According to r2SCAN0, orthorhombic LaGaO3 in Pnma has a calculated min. direct gap of 6.91 eV, a mass per unit volume of 7.35 g/cm³ and a decomposition energy (negative if stable) of -23 meV/atom. In experiments on LaGaO3 (Pnma), the band gap is 4.4 eV and the density is 7.208 g/cm³ (perovskite, from unit-cell volume).

According to HSE06 hybrid DFT, the rubidium copper iodide RbCu2I3 in Cmcm has a calculated min. direct gap of 3.58 eV and a calculated E_g (with SOC) of 3.37 eV.